First-principles data

r2SCAN predicts that tetragonal MgCoPtIn [P4/mmm] (1/1 SL) has an average DOS within approximately ±0.4 eV of the Fermi level of 0.495 states/eV per atom.
HSE06 predicts that orthorhombic Fe₂C [Pnnm] has an average DOS within approximately ±0.4 eV of the Fermi level of 0.383 states/eV per atom, a spin polarization P close to the Fermi level of 1.29 % and a maximum spin magnetic moment on a single atom of 2.449 μ_B.
WC gives hexagonal V₄InGaC₂ [P6̄m2] (1/1 SL) an average DOS within approximately ±0.4 eV of the Fermi level of 0.631 states/eV per atom.
TM predicts that La4Zn2Al [R-3m] has an average DOS within approximately ±0.4 eV of the Fermi level of 1.092 states/eV per atom.
LDA gives tetragonal WBO₄ [I4̄] an average DOS within approximately ±0.4 eV of the Fermi level of 0.413 states/eV per atom.
PBEsol gives Pt2CoNi2Al3 [R3m] an average DOS within approximately ±0.4 eV of the Fermi level of 0.880 states/eV per atom, a spin polarization P close to the Fermi level of -42.70 % and a maximum spin magnetic moment on a single atom of 1.357 μ_B.
r2SCAN gives monoclinic Zr₂TeSe [P2₁/c] (2/2 SL) an average DOS within approximately ±0.4 eV of the Fermi level of 0.412 states/eV per atom.
r2SCAN gives orthorhombic BaMg₂Pt [Cmcm] an average DOS within approximately ±0.4 eV of the Fermi level of 0.522 states/eV per atom.
r2SCAN predicts that orthorhombic Ag₆InSn [Cmmm] (1/1 SL) has an average DOS within approximately ±0.4 eV of the Fermi level of 0.260 states/eV per atom.
r2SCAN gives Zr2Ta2FeCo [P4212] (1 + 1 superlattice) an average DOS within approximately ±0.4 eV of the Fermi level of 1.093 states/eV per atom.
When CeAuGe (P63mc) is measured, the ordered moment is 1.1 μB (for Ce, neutron powder diffraction). PBEsol+SOC gives CeAuGe [P63mc] an average DOS within approximately ±0.4 eV of the Fermi level of 2.558 states/eV per atom, a maximum spin magnetic moment on a single atom of 0.762 μ_B and a largest orbital moment magnitude on any atom of 0.569 μ_B.
PBEsol gives tetragonal Nb₅RuGe₂ [P4̄m2] an average DOS within approximately ±0.4 eV of the Fermi level of 0.532 states/eV per atom.